DFT results

Experiment gives PbO2 (P42/mnm) at ambient pressure a volume of 13.87 Å³/atom (diffraction). Calculations on lead(IV) oxide (Pnnm, no. 58) (under 1.5 GPa pressure) with hybrid DFT (HSE06) yield an average volume per atom of 14 Å3/atom.
With DFT-PBEsol, we obtain for Nb₂VIr (Ama2, no. 40) an average volume per atom of 16 Å3/atom.
Calculations on CoNi2Cu (P4/mmm) with hybrid DFT (HSE06) yield an average volume per atom of 11 Å3/atom.
In experiments on Cu (Fm-3m), the volume is 11.50 Å³/atom (diffraction). Calculations on fcc copper with GFN1-xTB (tight binding) yield an average volume per atom of 14 Å3/atom.
Calculations on MgBeGe₂P₄ (I4̄, no. 82) ((001) in-plane biaxial strain of -1.2%) with DFT-PBEsol yield an average volume per atom of 19 Å3/atom.
Calculations on Ag2In (Cmcm) with SevenNet-0 (machine-learned potential) yield an average volume per atom of 20 Å3/atom.
Calculations on Sb₃AlN₃P (P3m1, no. 156) with DFT (LDA) (remark: doubtful: it relaxed to a cell whose proportions differ from the given one's by over 8%) yield an average volume per atom of 18 Å3/atom.
Calculations on Mg₆IrRh₂Cu₃ (C2/m, no. 12) (under 6 GPa pressure) with hybrid DFT (HSE06) yield an average volume per atom of 14 Å3/atom.